PBEsol run on Bi2Se2Te (I-4m2) (remark: doubtful: the gap is so narrow that the bands may be crossed or inverted) finished: calculated band gap = 0.13 eV; vs lab value: Bi2Se2Te (alloy, R-3m): band gap 0.25 eV (ARPES at 10-80 K)
B3LYP run on SrTiO3 (Amm2), +1.5% uniaxial strain along [001] finished: calculated band gap = 3.96 eV; vs lab value: unstrained SrTiO3 (Pm-3m): band gap 3.2 eV (298 K)